{"compound": "rhombohedral LaBiAl2O6", "space_group": "R32", "method": "MACE-MPA-0 (machine-learned potential)", "remark": "without LO-TO splitting", "top zone-centre optical mode [cm⁻¹]": 706}
{"compound": "hexagonal InTe", "space_group": "P63/mmc", "system": "+1.5% uniaxial strain along [11-20]", "method": "PBE+D3(BJ)", "remark": "without LO-TO splitting", "top zone-centre optical mode [cm⁻¹]": 201}
{"compound": "trigonal HgZnTe2", "space_group": "P3m1", "system": "+1.5% uniaxial strain along [0001], other dimensions held", "method": "PBEsol", "remark": "without LO-TO splitting", "top zone-centre optical mode [cm⁻¹]": 165}
{"compound": "Na4TaO4", "space_group": "I4/m", "method": "SevenNet-0 (machine-learned potential)", "remark": "without LO-TO splitting", "top zone-centre optical mode [cm⁻¹]": 704}
{"compound": "trigonal Se", "space_group": "P3221", "system": "-0.75% uniaxial strain along [11-20]", "lab value": "unstrained Se (trigonal, P3121): highest zone-centre phonon = 233 cm⁻¹ (vibrational spectroscopy)", "method": "r²SCAN+rVV10", "remark": "doubtful: it relaxed to a cell whose proportions differ from the given one's by over 8%; without LO-TO splitting", "top zone-centre optical mode [cm⁻¹]": 230}
{"compound": "trigonal Sc2InN3", "space_group": "P-3m1", "system": "+1% biaxial strain in the (0001) plane", "method": "LDA", "remark": "without LO-TO splitting", "top zone-centre optical mode [cm⁻¹]": 618}
{"compound": "trigonal WMoS2Te2", "space_group": "P3m1", "system": "+1.5% biaxial strain in the (0001) plane", "method": "PBE+D3(BJ)", "remark": "without LO-TO splitting", "top zone-centre optical mode [cm⁻¹]": 407}
{"compound": "orthorhombic AgPdSi2", "space_group": "Cmcm", "method": "PET-OMat-S (machine-learned potential)", "remark": "without LO-TO splitting", "top zone-centre optical mode [cm⁻¹]": 417}
{"compound": "tetragonal ZrSiTe", "space_group": "P4/nmm", "system": "-3% uniaxial strain along [110]", "method": "r²SCAN+rVV10", "remark": "doubtful: it relaxed to a cell whose proportions differ from the given one's by over 8%; without LO-TO splitting", "top zone-centre optical mode [cm⁻¹]": 342}
{"compound": "PbTiO3", "space_group": "Amm2", "lab value": "PbTiO3 (tetragonal, P4mm): highest zone-centre phonon = 794 cm⁻¹ (single crystal, A1(LO3) mode, Raman)", "method": "PBE", "remark": "without LO-TO splitting", "top zone-centre optical mode [cm⁻¹]": 593}
{"compound": "tetragonal TaSi2", "space_group": "I4/mmm", "method": "PET-OMAD-S (machine-learned potential)", "remark": "without LO-TO splitting", "top zone-centre optical mode [cm⁻¹]": 337}
{"compound": "orthorhombic MgPbSn", "space_group": "Fmmm", "method": "MACE-MPA-0 (machine-learned potential)", "remark": "without LO-TO splitting", "top zone-centre optical mode [cm⁻¹]": 242}
{"compound": "GaP", "lab value": "highest zone-centre phonon = 365 cm⁻¹ (zincblende, quoted experimental phonon frequency)", "method": "MACE-MPA-0 (machine-learned potential)", "remark": "without LO-TO splitting", "top zone-centre optical mode [cm⁻¹]": 331}
{"compound": "w-BN", "system": "+1.5% biaxial strain in the (10-10) plane, other dimensions held", "lab value": "unstrained BN (hexagonal, AA' stacking, P63/mmc): highest zone-centre phonon = 1366 cm⁻¹ (Raman spectroscopy)", "method": "PBEsol", "remark": "without LO-TO splitting", "top zone-centre optical mode [cm⁻¹]": 1095}
{"compound": "rhombohedral BiCrO3", "space_group": "R32", "method": "PBEsol", "remark": "without LO-TO splitting", "top zone-centre optical mode [cm⁻¹]": 597}
{"compound": "tetragonal HfGeO4", "space_group": "P-4m2", "method": "MACE-MPA-0+D3(BJ) (machine-learned potential)", "remark": "without LO-TO splitting", "top zone-centre optical mode [cm⁻¹]": 723}
{"compound": "WMoO6", "space_group": "P4mm", "system": "at 6 GPa", "method": "PBEsol", "remark": "without LO-TO splitting", "top zone-centre optical mode [cm⁻¹]": 1049}
{"compound": "trigonal W2SeTe3", "space_group": "P3m1", "system": "-2.4% biaxial strain in the (0001) plane", "method": "PBE+D3(BJ)", "remark": "without LO-TO splitting", "top zone-centre optical mode [cm⁻¹]": 280}
{"compound": "hexagonal MgCo6Si6", "space_group": "P6/mmm", "method": "PET-OMat-S (machine-learned potential)", "remark": "without LO-TO splitting", "top zone-centre optical mode [cm⁻¹]": 503}
{"compound": "trigonal CdZnS2", "space_group": "P3m1", "system": "-3% biaxial strain in the (11-20) plane, other dimensions held", "method": "PET-OMAD-S (machine-learned potential)", "remark": "without LO-TO splitting", "top zone-centre optical mode [cm⁻¹]": 355}
{"compound": "orthorhombic CuInSiO4", "space_group": "I212121", "method": "MACE-MPA-0 (machine-learned potential)", "remark": "doubtful: it relaxed to a cell whose proportions differ from the given one's by over 8%; without LO-TO splitting", "top zone-centre optical mode [cm⁻¹]": 833}
{"compound": "rhombohedral InAlSb2", "space_group": "R3m", "system": "+2.25% shear strain between [11-20] and [0001]", "method": "PBE+D3", "remark": "without LO-TO splitting", "top zone-centre optical mode [cm⁻¹]": 308}
{"compound": "orthorhombic InGa3As3Sb", "space_group": "Amm2", "method": "SevenNet-0 (machine-learned potential)", "remark": "without LO-TO splitting", "top zone-centre optical mode [cm⁻¹]": 211}
{"compound": "WMo3", "space_group": "Cmmm", "system": "-4.5% uniaxial strain along [010]", "method": "PET-OMAD-S (machine-learned potential)", "remark": "without LO-TO splitting", "top zone-centre optical mode [cm⁻¹]": 259}
{"compound": "NiAs-type SnCu", "space_group": "P63/mmc", "system": "+0.5% uniaxial strain along [0001]", "method": "LDA", "remark": "without LO-TO splitting", "top zone-centre optical mode [cm⁻¹]": 241}
{"compound": "trigonal Te", "space_group": "P3121", "system": "+4.5% shear strain between [1-100] and [0001]", "lab value": "unstrained Te (crystalline tellurium, P3121): highest zone-centre phonon = 142 cm⁻¹ (Raman scattering)", "method": "PBE+D3(BJ)", "remark": "without LO-TO splitting", "top zone-centre optical mode [cm⁻¹]": 133}
{"compound": "orthorhombic tridymite (SiO2)", "space_group": "C2221", "lab value": "SiO2 (rutile (stishovite), P42/mnm): highest zone-centre phonon = 967 cm⁻¹ (Raman scattering)", "method": "rigid-ion Morse (force field)", "remark": "without LO-TO splitting", "top zone-centre optical mode [cm⁻¹]": 1115}
{"compound": "CuAlTe2", "space_group": "P3m1", "method": "SevenNet-0 (machine-learned potential)", "remark": "without LO-TO splitting", "top zone-centre optical mode [cm⁻¹]": 346}
{"compound": "trigonal W2NbCN2", "space_group": "P3m1", "method": "PET-OMAD-S (machine-learned potential)", "remark": "without LO-TO splitting", "top zone-centre optical mode [cm⁻¹]": 693}
{"compound": "cubic Na3InF6", "space_group": "Fm-3m", "method": "LDA", "remark": "without LO-TO splitting", "top zone-centre optical mode [cm⁻¹]": 576}
{"compound": "FePdB2", "space_group": "Imma", "method": "PET-OMat-S (machine-learned potential)", "remark": "without LO-TO splitting", "top zone-centre optical mode [cm⁻¹]": 730}
{"compound": "HfVSi2", "space_group": "R-3m", "method": "PET-OMat-S (machine-learned potential)", "remark": "without LO-TO splitting", "top zone-centre optical mode [cm⁻¹]": 388}